First-principles data

DFT (PBE) run on wurtzite zinc sulfide finished: bulk modulus = 69 GPa; vs measured: bulk modulus 76 GPa (single crystal)
PET-OMat-S (machine-learned potential) run on TiMoN2 (space group P-6m2) finished: bulk modulus = 298 GPa
optB88-vdW run on ZrSSe (space group P3m1) finished: bulk modulus = 37 GPa
DFT (PBEsol) run on GaAlP2 (space group P3m1) finished: bulk modulus = 86 GPa
MACE-MPA-0 (machine-learned potential) run on Sc2O2Te (space group I4/mmm) finished: bulk modulus = 83 GPa
PET-MAD-S 1.6 (machine-learned potential) run on PbSiGe2 (space group P3m1) finished: bulk modulus = 55 GPa
DFT (PBE) run on wurtzite boron antimonide finished: bulk modulus = 99 GPa
PW91 run on CsCl-type IrGa (space group Pm-3m) (remark: doubtful: differences from other cells or methods may come from unequal k-meshes, smearings or other settings) finished: bulk modulus = 223 GPa
DFT (PBE) run on LaAl3O6 (space group R3) finished: bulk modulus = 180 GPa
DFT (PBEsol) run on cubic strontium titanate finished: bulk modulus = 185 GPa; vs measured: bulk modulus 179 GPa
MACE-MPA-0 (machine-learned potential) run on InGa2Al3N6 (space group P31m) finished: bulk modulus = 168 GPa
SevenNet-0 (machine-learned potential) run on TiIrAl2 (space group I4/mmm) (remark: doubtful) finished: bulk modulus = 177 GPa